HfCrSn2 (Immm) | DFT-r2SCAN | crystal density: 9.49 g/cc | decomposition energy (negative if stable): 70 meV atom⁻¹ | crystal binding energy relative to isolated atoms: 4.22 eV atom⁻¹ | density of states at the Fermi energy: 0.38 per eV per atom
MnCoSi2 (manganese cobalt silicide) (P2_1, #4) | DFT-r2SCAN | magnetization M: 0.51 μB/atom
Mg2Co2H (P4/mmm) | DFT-r2SCAN | bulk modulus: 85 GPa
Ni11S24 (nickel sulfide) (P2/m, #10) | DFT-PBEsol | cell volume per atom: 14.7 Å³ per atom
CuIrO3 (copper iridium oxide) (Cmmm, #65) | DFT-r2SCAN | calculated E_g: 0.00 eV
Sc2WCoOs4B2 (P4/mbm, #127) | DFT-PBEsol | average linear CTE at 300 K from full quasi-harmonic PBEsol calculations: 6.3 ppm/°C | fraction of the positive contribution to thermal expansion canceled by modes with negative Grüneisen parameters at 300 K (PBEsol): 0.00 %
Cu2O(SO4) (copper(II) oxysulfate) (P4_32_12, #96) | r2SCAN+U | crystal density: 4.58 g/cc; vs measured: Cu2O(SO4) (dolerophanite, C2/m): density = 4.171 g/cm³ (298 K, X-ray diffraction)
PbBr2 (plumbous bromide) (Fm-3m, #225) | DFT-r2SCAN | bulk modulus: 36 GPa
TiNb2O6 (titanium niobium oxide) (P4_2/mnm, #136) | HSE06 with spin-orbit coupling | calculated E_g: 0.69 eV
CoNi2Ge2 (Pmma) | DFT-r2SCAN | maximum local magnetic moment: 1.49 μB | volume magnetization μ_0M: 0.00 T | unsigned degree of spin polarisation at E_F: 0.00 % | energy of the lowest non-ferromagnetic order relative to the ferromagnetic state: -65 meV per magnetic atom
Ni2Al2Si (nickel aluminum silicide) (P-3m1, #164) | DFT-r2SCAN | G: 104 GPa | modulus of elasticity: 258 GPa
intermetallic Nb6Fe7Al16 (Fm-3m, #225) | DFT-r2SCAN | magnetization M: 0.10 μB/atom
intermetallic Nb12Mn3Sn (Fm-3, #202) | DFT-r2SCAN | crystal density: 8.26 g/cc | decomposition energy (negative if stable): -2 meV atom⁻¹ | crystal binding energy relative to isolated atoms: 5.70 eV atom⁻¹ | density of states at the Fermi energy: 0.48 per eV per atom
Li2RhO3 (lithium rhodate(IV)) (C2/m, #12), bands: r2scan, kelvin: 600 | r2SCAN+DMFT on the frontier bands at 600 K, paramagnetic | long-lived local moment along one axis from paramagnetic DMFT on the frontier bands: 1 μB
orthorhombic silver aluminium oxide | DFT-r2SCAN | G: 32 GPa | modulus of elasticity: 88 GPa
Sr2AlIrS5 (P21/c) | DFT-r2SCAN | calculated lowest direct bandgap: 1.81 eV
MgPo (magnesium polonide) (F-43m, #216) | DFT-HSE06 | calculated lowest direct bandgap: 1.88 eV
BaFe2TiO6 (barium iron titanium oxide) (C2/m, #12) | r2SCAN+U | heat of formation: -2.51 eV atom⁻¹
Y5SiP3 (R3m) | DFT-HSE06 | crystal density: 4.16 g/cc | decomposition energy (negative if stable): 122 meV atom⁻¹
V2Cr2Si (vanadium chromium silicide) (R-3m, #166) | DFT-r2SCAN | crystal density: 6.18 g/cc | crystal binding energy relative to isolated atoms: 4.49 eV atom⁻¹ | density of states at the Fermi energy: 0.368 per eV per atom
KNaTc2O6 (potassium sodium technetium oxide) (Fm-3m, #225), (211) surface plane | DFT-r2SCAN | vacuum work function: 4.59 eV
Cu3HfO5 (copper hafnium oxide) (C2/m, #12) | DFT-r2SCAN | crystal density: 7.53 g/cc | decomposition energy (negative if stable): 213 meV atom⁻¹ | crystal binding energy relative to isolated atoms: 5.15 eV atom⁻¹ | density of states at the Fermi energy: 0.05 per eV per atom
CuNi2O3 (copper nickel oxide) (C2/c, #15) | r2SCAN+U | heat of formation: -1.06 eV atom⁻¹
FeBeSi (iron beryllium silicide) (I4mm, #107) | DFT-r2SCAN | bulk modulus: 217 GPa
BN (F-43m) | r2SCAN+rVV10 | heat of formation: -1.39 eV atom⁻¹; vs measured: formation enthalpy = -266.9 kJ/mol (powder, 298.15 K, fluorine bomb calorimetry)
BaRh2Si2 (barium rhodium silicide) (I4/mmm, #139) | DFT-r2SCAN | G: 52 GPa | modulus of elasticity: 126 GPa
GeBN2Cl (P1, #1) | r2SCAN+rVV10 | crystal density: 2.87 g/cc | decomposition energy (negative if stable): 31 meV atom⁻¹ | crystal binding energy relative to isolated atoms: 5.16 eV atom⁻¹
Co2ZnGe (P-6m2) | DFT-r2SCAN | maximum local magnetic moment: 1.19 μB | volume magnetization μ_0M: 0.00 T | unsigned degree of spin polarisation at E_F: 0.00 % | energy of the lowest non-ferromagnetic order relative to the ferromagnetic state: -18 meV per magnetic atom
intermetallic ThMn2Al3 (P6/mmm, #191) | DFT-r2SCAN | cell volume per atom: 18.2 Å³ per atom
Ti2VCN2 (Immm, #71) | the RPA on formation and cohesion (on r2SCAN's orbitals) (remark: from hcp Ti) | ΔE_f^RPA: -1.30 eV atom⁻¹
In2SiSe5 (P-3m1, #164) | r2SCAN+rVV10 | cell volume per atom: 23.9 Å³ per atom
Hf2SnO5 (P21/c) | r2SCAN+rVV10 | calculated lowest direct bandgap: 1.18 eV